Simulation summary

Calculations on K4PdP2I2 [Cmcm] with r2SCAN+rVV10 yield an atomic volume of 32 Å^3/atom.

With r²SCAN, we obtain for Li3Mo5N8 [P2/m] (no spin) an atomic volume of 9 Å^3/atom.

Calculations on carbonyl sulfide (COS) [R3m, no. 160] with r2SCAN+D4 yield an atomic volume of 21 Å^3/atom.

Calculations on ScBC [Cmcm] with r²SCAN yield an atomic volume of 11 Å^3/atom.

Calculations on Pd3Sn2 [Pnma, no. 62] with GGA-PBE yield an atomic volume of 19 Å^3/atom.

With r2SCAN+rVV10, we obtain for arsenic trioxide (As2O3) [Cc, no. 9] (non-spin-polarized) an atomic volume of 16 Å^3/atom. Experiment gives As2O3 (P21/c) a volume of 16.34 Å³/atom (298 K, diffraction).

Calculations on YCoC [P42/mmc, no. 131] with r²SCAN yield an atomic volume of 15 Å^3/atom.

Calculations on Si3(NH3)H3NBr6 [Cm, no. 8] with r2SCAN+D4 yield an atomic volume of 23 Å^3/atom.

With r²SCAN, we obtain for CsHfTaO5 [C2/m, no. 12] an atomic volume of 17 Å^3/atom.

With optB86b-vdW, we obtain for Na2AgBr3 [P-3m1] an atomic volume of 25 Å^3/atom.

With PBE0, we obtain for KDy(CO3)2 [C2/c, no. 15] an atomic volume of 13 Å^3/atom.

With GGA-PBE, we obtain for EuPb [P4/mmm, no. 123] an atomic volume of 32 Å^3/atom. In experiments on EuPb (P4/mmm), the volume is 31.31 Å³/atom (diffraction).

Calculations on disilicon dinitride oxide (Si2ON2) [Cmc21, no. 36] with r²SCAN yield an atomic volume of 12 Å^3/atom. Experiment gives Si2ON2 (Cmc21) a volume of 11.82 Å³/atom (diffraction).

Calculations on MoBe2C2 [P63/mmc, no. 194] with GGA-PBE yield an atomic volume of 8 Å^3/atom.

Calculations on Lu2Pt2Pb [P42/mnm, no. 136] with r²SCAN yield an atomic volume of 21 Å^3/atom.

With r²SCAN, we obtain for D019 MoCo3 [P63/mmc] an atomic volume of 12 Å^3/atom. Experiment gives it a volume of 11.69 Å³/atom (diffraction).

Calculations on V3B4C [P63/mmc, no. 194] with r²SCAN yield an atomic volume of 8 Å^3/atom.

Calculations on Ca2Al3As3S2 [Pmn21, no. 31] with r²SCAN yield an atomic volume of 23 Å^3/atom.

Calculations on U2As3 [P4/nmm, no. 129] with GGA-PBE yield an atomic volume of 23 Å^3/atom.

Calculations on Hf2CuBr [P4/nmm, no. 129] with GGA-PBE yield an atomic volume of 22 Å^3/atom.

Calculations on EuDy2S4 [Pnma, no. 62] with r²SCAN yield an atomic volume of 24 Å^3/atom.

Calculations on Rb3Na2Os2O11 [P1] with r²SCAN yield an atomic volume of 17 Å^3/atom.

Calculations on RaB2O3F2 [P31m] with HSE06 yield an atomic volume of 12 Å^3/atom.

Calculations on LuIr2 [P63/mmc] with GGA-PBE yield an atomic volume of 18 Å^3/atom. As measured, LuIr2 (Fd-3m) has a volume of 17.18 Å³/atom (diffraction).

Calculations on ordered W0.5Mo0.5Pt [P4/mmm, no. 123] with r²SCAN yield an atomic volume of 15 Å^3/atom.

Calculations on Zr3Co4Sn3 [Imm2, no. 44] with r²SCAN yield an atomic volume of 18 Å^3/atom.

With r²SCAN, we obtain for CsRb3O2 [P-4m2] an atomic volume of 27 Å^3/atom.

With r2SCAN+rVV10, we obtain for TlBiPo2 [P63/mmc, no. 194] an atomic volume of 37 Å^3/atom.

Calculations on Sc2ZrAs2Se2 [P21/m] with r2SCAN+rVV10 yield an atomic volume of 23 Å^3/atom.

With r²SCAN, we obtain for Zr3Ti2Si3 [P63/mcm] an atomic volume of 18 Å^3/atom.

Calculations on NaAuF2 [R-3m, no. 166] with r²SCAN yield an atomic volume of 15 Å^3/atom.

Calculations on HgOs3O9 [P6/mmm] with r²SCAN yield an atomic volume of 13 Å^3/atom.